Computed values

* HfZrB4 [P6/mmm]: r2SCAN meta-GGA (remark: without LO-TO splitting) highest-frequency Γ mode without LO–TO splitting 809 cm⁻¹
* LaTaO4 [Cmc21]: HSE06 hybrid DFT (remark: without LO-TO splitting) highest-frequency Γ mode without LO–TO splitting 845 cm⁻¹; vs experiment: LaTaO4 (P21/c): highest zone-centre phonon 832 cm⁻¹ (polycrystal, 97.5% dense, infrared reflectivity fit)
* CsLiZnS2 [I-4m2]: DFT (PBEsol) (remark: without LO-TO splitting) highest-frequency Γ mode without LO–TO splitting 416 cm⁻¹
* GdYIr3Ga [R3m], under an applied pressure of 8 GPa: DFT (PBEsol) (remark: without LO-TO splitting) highest-frequency Γ mode without LO–TO splitting 305 cm⁻¹
* CsTlCu2Br3Cl [P1], ε_biax = -1.2% in the (001) plane: r2SCAN meta-GGA (remark: without LO-TO splitting) highest-frequency Γ mode without LO–TO splitting 354 cm⁻¹
* TiTa3C2 [P3m1]: DFT (PBEsol) (remark: without LO-TO splitting) highest-frequency Γ mode without LO–TO splitting 668 cm⁻¹
* Al2InGa2As5 [Cm], ε_biax = +2.4% in the (010) plane: r2SCAN meta-GGA (remark: without LO-TO splitting) highest-frequency Γ mode without LO–TO splitting 346 cm⁻¹
* MgZr3 [I4/mmm], +0.75% biaxial strain in the (001) plane: PET-MAD-S 1.6 (machine-learned potential) (remark: without LO-TO splitting) highest-frequency Γ mode without LO–TO splitting 242 cm⁻¹
* Mg3BN3 [P4/mmm], +2% uniaxial strain along [001], other dimensions held: PET-OMAD-S (machine-learned potential) (remark: without LO-TO splitting) highest-frequency Γ mode without LO–TO splitting 1716 cm⁻¹
* InBN2 [P-4m2]: DFT (PBEsol) (remark: without LO-TO splitting) highest-frequency Γ mode without LO–TO splitting 880 cm⁻¹
* Sr2VWO6 [Fm-3m]: MACE-MPA-0 (machine-learned potential) (remark: not the ground state; without LO-TO splitting) highest-frequency Γ mode without LO–TO splitting 614 cm⁻¹
* BaPtAl3 [I4mm], using the BaPtSi3 cell parameters: MACE-MPA-0 (machine-learned potential) (remark: without LO-TO splitting) highest-frequency Γ mode without LO–TO splitting 337 cm⁻¹